Calculated properties

r2SCAN run on TiNb2Ru3As3 in Imm2 finished: net moment = 0.0 μB per atom
PBE run on Cs2ReCl6 in Fm-3m finished: largest atomic moment = 1.77 μB, magnetisation = 0.00 T, lead of parallel spins over the best other order = -6 meV per magnetic atom
r2SCAN run on HfZrSi2Se2 in P4/nmm finished: density = 7.19 g/cm³, energy above competing phases = 1 meV/atom, cohesive energy = 5.56 eV/atom, states at Fermi level = 0.08 per eV per atom
r2SCAN run on AgF2 in Cmce finished: calculated least direct gap = 0.97 eV [lab value: AgF2 (alpha-AgF2, Pbca): band gap = 2.2 eV (ceramic, spectroscopic ellipsometry)]